Calculated properties

| Formula | Symmetry | Method | Result | experimental value |
|---|---|---|---|---|
| CsLu7Se11 (cesium lutetium selenide) | Cmce | revPBE+D3 | volume 27.4 Å³/atom | volume = 28.19 Å³/atom (293 K, diffraction) |
| intermetallic NbAu2 | P6/mmm | rVV10 | lattice constant a 4.735 Å; lattice constant c 2.792 Å | a = 4.61, c = 2.72 Å (diffraction) |